Computed values

Formula	Space group	Case	measured	Method	Remark	Volume per atom [Å3/atom]
SrCu2Ga2	P4/nmm, no. 129	-	-	PBEsol	-	18
Ni2GeS4	Fd-3m, no. 227	(001)-plane biaxial strain: +3%	-	vdW-DF3-opt1	-	17
Zn3AsCl3	Pm, no. 6	-	-	PET-OMAD-S (machine-learned potential)	-	25
GeGaBiSe	P3m1, no. 156	-	-	BEEF-vdW	-	30
Lu3Co2Zn	P4/mmm, no. 123	-	-	r²SCAN	-	19
KUCuS3	Cmcm, no. 63	under uniaxial strain of +0.5% in the [001] direction	unstrained KUCuS3 (Cmcm): volume = 23.66 Å³/atom (293 K, diffraction)	PBEsol	-	23
Ni5Ge	C2/m, no. 12	(100)-plane biaxial strain: -1%	-	PBEsol	-	11
C14H14N4O6	P-1, no. 2	-	volume = 9.58 Å³/atom (150 K, diffraction)	rVV10	-	9
Ni3S	C2/m	-	-	r²SCAN	-	12
CoNi12Cu3	P4/mmm, no. 123	-	-	PET-OMat-S (machine-learned potential)	-	11
PtAg3	I4/mmm, no. 139	-	-	r2SCAN+SOC	-	17
MgZrTe2	P63/mmc, no. 194	-	-	PBEsol	-	25
Ta3W2Nb3	Imm2, no. 44	at p = 4 GPa	-	PBEsol	-	17
Co4ZnIn3	P4/mmm	-	-	HISS	-	14
CsCl-type RhIn	Pm-3m, no. 221	(001)-plane biaxial strain: +1.5%	unstrained RhIn (Pm-3m): volume = 16.32 Å³/atom (diffraction)	PBEsol	-	16
In5BAs4Sb2	P3m1, no. 156	-	-	SG4	-	28
CoPd	Pnma	-	-	HSEsol	-	13
In4GaScN6	P3, no. 143	-	-	GFN1-xTB (tight binding)	-	14
ZrPt3S4Se4	P3m1	at 1 GPa	-	GFN1-xTB (tight binding)	doubtful: it relaxed to a cell whose proportions differ from the given one's by over 8%	18
antiperovskite Ba3SnO	-	(110)-plane biaxial strain: +2.4%	unstrained Ba3SnO (Pm-3m): volume = 32.34 Å³/atom (diffraction)	PBE0-1/3	-	34
Ga8TeSe4S3	P3m1, no. 156	at p = 1 GPa	-	rev-vdW-DF2	-	24
Sn3SeTe2	C2/c, no. 15	-	-	r²SCAN	-	31
CH6F6N3As	R-3m	at 1.5 GPa	-	HSE06+D3(BJ)	-	9
SrLu2HfO6	R-3	+1% biaxial strain in the (0001) plane	-	PBEsol	-	15
C20H17ClN2O4	P1, no. 1	at p = 2 GPa	C20H17ClN2O4 (P1) at ambient pressure: volume = 10.29 Å³/atom (296 K, diffraction)	r2SCAN+D3(BJ)	-	9
zirconium trisulfide	P21/m, no. 11	under uniaxial strain of -0.75% in the [001] direction	-	HSE06+D3	-	21
HgZn7S7Se	P3m1	-	-	optB88-vdW	-	22
CaGa2	R-3m, no. 166	-	-	WC	-	24
Sr4As2ClBr	Cmmm, no. 65	P2/m-type order, 62% pairs of dissimilar atoms	-	PBEsol	-	30
Hg2Mg5S4Se3	R3m, no. 160	-	-	PBEsol	-	25
NbW5Mo2	I4/mmm	-	-	r²SCAN	-	16
VWMoMn	P42/mmc, no. 131	-	-	r²SCAN	-	14